Calculated properties

| Formula | Symmetry | Case | experiment | Theory | Remark | Result |
|---|---|---|---|---|---|---|
| In2MnZnF6 | Fm-3m | +1% biaxial strain in the (110) plane | - | DFT (PBEsol) | - | maximum spin magnetic moment on a single atom 4.327 Bohr magnetons; strain energy per atom 0.866 meV per atom; mean in-plane stress σ∥ (positive = tensile) 0.954 GPa |
| monoclinic FeB2O4 | C2/c | - | - | PBEsol+SOC | not the ground state | maximum spin magnetic moment on a single atom 3.601 Bohr magnetons; highest atom-resolved orbital moment mL in absolute value 0.091 Bohr magnetons |
| InGeCrF6 | P3 | - | - | TASK | - | maximum spin magnetic moment on a single atom 3.058 Bohr magnetons |
| tetragonal LaCeY6Ag4 | I4/mmm | - | - | DFT-LDA | - | maximum spin magnetic moment on a single atom 0.000 Bohr magnetons |
| trigonal CaVZnF6 | P312 | +1.2% equibiaxial strain in (0001) | - | DFT (PBEsol) | - | maximum spin magnetic moment on a single atom 2.355 Bohr magnetons; strain energy per atom 1.007 meV per atom; mean in-plane stress σ∥ (positive = tensile) 1.037 GPa |
| Ba2LaRuO6 | P-1 | - | ordered moment = 1.96 μB (powder, for Ru, neutron diffraction) | vdW-DF-cx | not the ground state | maximum spin magnetic moment on a single atom 1.863 Bohr magnetons |
| rhombohedral NaLi2MoF6 | R-3 | uniaxial strain ∥ [0001]: +3%, transverse dimensions constant | - | mBJ | - | maximum spin magnetic moment on a single atom 2.743 Bohr magnetons |
| MnTiF6 | Fm-3m | - | - | MS-B86bl | - | maximum spin magnetic moment on a single atom 4.626 Bohr magnetons |
| orthorhombic CuSiO3 | Pmma | +3% axial strain in the [010] direction | - | rev-vdW-DF2+U | not the ground state | maximum spin magnetic moment on a single atom 0.727 Bohr magnetons |
| trigonal BaRhAsO6 | P312 | - | - | PBEsol+SOC | - | maximum spin magnetic moment on a single atom 0.987 Bohr magnetons; highest atom-resolved orbital moment mL in absolute value 0.017 Bohr magnetons |
| orthorhombic Cu2FeSiSe4 | Fmm2 | - | - | DFT (PBEsol) | - | maximum spin magnetic moment on a single atom 3.027 Bohr magnetons |
| orthorhombic Fr2Mn2BrCl5 | Amm2 | uniaxial strain ∥ [100]: +2.4%, transverse dimensions constant | - | DFT (PBEsol) | not the ground state | maximum spin magnetic moment on a single atom 4.434 Bohr magnetons; strain energy per atom 2.334 meV per atom; σ_uniaxial (tensile > 0) 1.049 GPa |
| tetragonal Cu2MnSiSe4 | I-42m | in the unit cell of Cu2CdSiSe4 | - | TASK | - | maximum spin magnetic moment on a single atom 4.481 Bohr magnetons |
| orthorhombic Li3CoO4 | Cmmm | - | - | HSE06 hybrid DFT | not the ground state | maximum spin magnetic moment on a single atom 1.506 Bohr magnetons |
| tetragonal Sr2Mn2OTe2F2 | I4/mmm | - | - | PBEsol+SOC | - | maximum spin magnetic moment on a single atom 4.141 Bohr magnetons; highest atom-resolved orbital moment mL in absolute value 0.003 Bohr magnetons |
| Ba2Cu2CoO2S2 | I4/mmm | at 6 GPa | Ba2Cu2CoO2S2 (I4/mmm) at ambient pressure: ordered moment = 4.45 μB (for Co, powder neutron diffraction) | HSE06 hybrid DFT | - | maximum spin magnetic moment on a single atom 2.413 Bohr magnetons |